DFT results

MACE-MPA-0 (machine-learned potential) run on BLaN2 (P-1, triclinic) finished: volume per atom = 13.0 Å^3/atom [experiment: volume 12.64 Å³/atom (diffraction)]
LAK run on Fe3Pt2Co3 (P-4m2) finished: magnetic moment = 1.93 μB per atom
AM05 run on BiGe2SbTe5 (Cm, monoclinic) (remark: doubtful: it includes the strain energy of another functional's geometry) finished: formation enthalpy = -0.07 eV/atom
HSE06@PBE run on calcium carbide-II finished: calculated band gap = 3.29 eV
HSE06 run on ordered Mg0.25Zn0.75Te (Amm2, orthorhombic), +0.75% (001) biaxial strain finished: calculated band gap = 2.10 eV [experiment: unstrained Mg0.25Zn0.75Te (alloy, F-43m): band gap 2.4 eV (UV-vis-NIR transmittance)]
HSE06@PBE run on Sn2S3Se (P3m1), +2.25% shear strain between [11-20] and [1-100] finished: calculated band gap = 1.08 eV
PBE run on O5TiW (Amm2, orthorhombic) finished: DOS near EF (about ±0.2 eV) = 0.077 states/eV per atom
HSE06@PBE run on GeO6Si2 (C222, orthorhombic), +3% (001) biaxial strain, out-of-plane dimension fixed finished: calculated Eg^dir = 6.051 eV